Calculations on InGaSb2 in P-4m2, No. 115 with WC yield a formation energy from the elements of 0.03 eV/atom.
With DFT-r2SCAN, we obtain for LaIrGe3 in I4mm, No. 107 a density of 9.127 g/cm³, an avg. NN distance rNN of 2.596 angstrom, a unit-cell edge length a of 4.449 angstrom, a cell length c of 10.09 angstrom and an average distance from the Ir site to its 5 nearest neighbors of 2.449 angstrom. Experimentally, it has a = 4.434 Å (single crystal, 300 K, single-crystal X-ray diffraction).
Calculations on Zr2TiTaS8 in P-3m1, No. 164 (in the unit cell of Zr2TiVS8) with HSE06+D3(BJ) yield a N(E) within ~0.4 eV of EF of 0.224 states/eV per atom.
Calculations on tetrafluorogermane in Fdd2, No. 43 with PBE0 yield a theoretical energy gap of 8.65 eV.
Calculations on Sb4SSe5 in C2/m (-2.4% biaxial strain in the (001) plane) with DFT-r2SCAN yield a unit-cell edge length a of 17.95 angstrom, a cell parameter along the b axis of 3.953 angstrom, a cell length c of 8.140 angstrom, a density of 5.366 g/cm³, an avg. NN distance rNN of 2.662 angstrom and a distance from selenium to the closest atom in its first coordination shell of 2.569 angstrom.
Calculations on VW3Se5Te3 in P3m1, No. 156 with DFT-PBEsol (remark: doubtful: it includes the strain energy of another functional's geometry) yield a formation energy from the elements of -0.19 eV/atom.
With rev-vdW-DF2, we obtain for AlSe2 in P63/mmc, No. 194 a formation energy from the elements of -0.46 eV/atom.
Calculations on Hf3Zr2VN6 in P3m1, No. 156 ((0001) in-plane biaxial strain of +2%) with HISS yield a cell volume per atom of 11.5 Å3/atom.
Calculations on MgCd3ZnS3Se2 in Cm, No. 8 (Cm ordering, 42% unlike pairs) with DFT-HSE06 yield an energy relative to the Cm ordering with 37% unlike pairs of -10.92 meV/atom.
With DFT-PBEsol, we obtain for Cs2CaZn2S4 in C2/m, No. 12 ([010] axis strained uniaxially by +2%) (remark: doubtful) a CBM effective mass of 0.29 m_0.
With r2SCAN+D3(BJ), we obtain for Ga7AlTe3Se5 in P3m1, No. 156 (biaxially strained by +1.5% in the (0001) plane, cell otherwise fixed) a directionally averaged hole effective mass (harmonic mean) of 0.306 m_0, an energy difference ΔE with respect to the unstrained lattice of 3.947 meV/atom and a mean in-plane stress σ∥ (positive = tensile) of 1.634 GPa.
Calculations on TiIr2B4 in Immm with DFT (LDA) yield a N(E) within ~0.2 eV of EF of 0.331 states/eV per atom.